Q: What does r²SCAN give for Mn₈FeNi₉Al₁₈ [C2/m]?
A: The calculated density is 5.49 g/cm^3, the energy relative to competing phases is 12 meV atom⁻¹, the atomization energy per atom is 4.29 eV atom⁻¹ and the total density of states (TDOS) at EF is 0.44 per eV per atom.

Task: estimate the r²SCAN+rVV10 result for a neutral tellurium vacancy in TmAgTe₂ [P3̄m1] (Te-rich limit).
Answer: defect formation enthalpy ΔHf 2.10 eV

Q: What does r²SCAN give for Fe₈Ga (310) [I4/mmm]?
A: The surface formation energy is 2.32 J/m2.

Task: estimate the r²SCAN+rVV10 result for hydrogen at an interstitial site in Ga₂BiP [I4̄2d].
Answer: volume change on inserting one H atom 1.7 Å³ and change in total cell magnetisation on addition of one hydrogen atom 0.00 μ_B

Q: What does HSE06 give for half-Heusler ZrIrSb?
A: The calculated band gap Eg is 2.08 eV.
Experiment gives it an optical gap of 1.9 eV (diffuse reflectance).

Task: estimate the HSE06 result for Au₂InGaO₄ [P3̄m1].
Answer: calculated smallest valence-to-conduction band separation at the same k-point 2.70 eV

Task: estimate the PBEsol result for Sc₄Te₂Se [R3̄m] (remark: the magnetic order is undecided).
Answer: largest atom-resolved magnetic moment 0.19 μ_B, Js 0.05 T, abs(P(EF)) 38 % and energy gain of the FM state over the most stable alternative spin configuration 1 meV per magnetic atom

Q: What does RPBE give for the (112) surface of Pd8AgAu2 [C2/m]?
A: The H adsorption energy (RPBE) is -0.52 eV, the S adsorption energy (RPBE) is -1.439 eV and the RPBE adsorption energy of H relative to that of S is 0.92 eV.

Task: estimate the RPBE result for MgNi₃Rh₃P₄ (202̄1) [P6̄m2].
Answer: C adsorption energy (RPBE) 2.76 eV

Q: What does r²SCAN+rVV10 give for CaRh2 [Fd-3m]?
A: The average volume per atom is 17.4 Å^3/atom.

Task: estimate the r²SCAN+rVV10 result for Bi₄P₂Te₃ (0001) [P3̄m1].
Answer: surface formation energy 0.16 J/m2

Q: What does r²SCAN give for Mg3ZnTe4 [P-43m]?
A: The calculated band gap Eg is 2.42 eV.

Task: estimate the HSE06 with spin-orbit coupling where it matters, at 300 K result for barium polonide [Fm3̄m].
Answer: hole density-of-states effective mass (HSE06) 0.58 m_e

Q: What does r²SCAN give for Cu₄Au₃Al (112) [P4/mmm]?
A: The surface formation energy is 1.15 J/m2.

Q: What does r²SCAN give for CuMg₃O₄ [Pm3̄m]?
A: The calculated density is 4.51 g/cm^3, the energy relative to competing phases is 30 meV atom⁻¹, the atomization energy per atom is 4.95 eV atom⁻¹ and the total density of states (TDOS) at EF is 0.17 per eV per atom.

Task: estimate the r²SCAN result for Mg₄Ti₅MoO₁₆ [P1].
Answer: B0 135 GPa

Task: estimate the r²SCAN result for ordered Hf₀.₅Zr₀.₅O₂ (102) [P2₁].
Answer: surface formation energy 1.50 J/m2

Task: estimate the QSGW with the vertex result for CsIO3 [R3m].
Answer: bandgap Eg (QSGW + vertex) 6.03 eV and minimum direct band gap from QSGW with vertex corrections 6.03 eV
Measurements on it find a band gap of 4.2 eV (powder).

Q: What does r²SCAN give for sulfur at an interstitial site in β-gallium(III) selenide?
A: The binding energy of a single interstitial S atom is -1.32 eV, the volume change on inserting one S atom is 29.8 Å³ and the change in total cell magnetisation on addition of one sulfur atom is 0.00 μ_B.

Q: What does HSE06 give for lithium aluminum disulfide [Pna2₁]?
A: The calculated smallest valence-to-conduction band separation at the same k-point is 5.39 eV, the calculated density is 2.05 g/cm^3 and the energy relative to competing phases is -84 meV atom⁻¹.

Task: estimate the HSE06 result for CaPb₇Ti₈O₂₄ [Pm3̄m].
Answer: net magnetization 0.00 μB per atom

Q: What does r²SCAN give for α-molybdenum disilicide (110)?
A: The DFT-r2SCAN adsorption energy of atomic fluorine is -0.96 eV.

Task: estimate the r²SCAN result for a neutral Cu vacancy in Cu3VTe3Se [R3m].
Answer: vacancy-induced Δμ_tot 0.00 μ_B

Task: estimate the r²SCAN result for BiAlO4 [Cmmm].
Answer: modulus of rigidity 101 GPa and Young's modulus 259 GPa

Q: What does r²SCANh give for Ag₂₄Sb₇AsS₃₂ [Cm]?
A: The calculated density is 4.90 g/cm^3 and the energy relative to competing phases is 0 meV atom⁻¹.

Task: estimate the r²SCAN+U result for UMoO₅ [Pcca].
Answer: calculated density 7.02 g/cm^3 and energy relative to competing phases -17 meV atom⁻¹

Task: estimate the r²SCAN+U result for BaMn(AsO4)2 [C2/m].
Answer: largest atom-resolved magnetic moment 2.57 μ_B, Js 0.00 T and energy gain of the FM state over the most stable alternative spin configuration -6 meV per magnetic atom

Q: What does HSEsol give for Cs₁₆Hg₇SnI₈Br₂₄ [Cm]?
A: The net magnetization is 0.00 μB per atom.

Q: What does derived from HSE06, and from the study of self-trapping (r²SCAN+rVV10, with the carrier's self-interaction removed), with any spin-orbit correction give for 3R-LaCuO₂?
A: The calculated Eg (incl. any SOC shift) − STH level depth is 2.87 eV.

Task: estimate the r²SCAN result for phosphorus at an interstitial site in Sc₆IrO₁₂ [R3̄].
Answer: volume change on inserting one P atom 9.8 Å³ and change in total cell magnetisation on addition of one phosphorus atom 0.00 μ_B

Q: What does r²SCAN+rVV10 give for Sc₅Se₄ [I4/m] (spin polarization neglected)?
A: The formation enthalpy is -1.57 eV atom⁻¹.

Task: estimate the r²SCAN result for cubic SrVO₃ (001).
Answer: r²SCAN adsorption energy E_ads of molecularly adsorbed H₂ -0.11 eV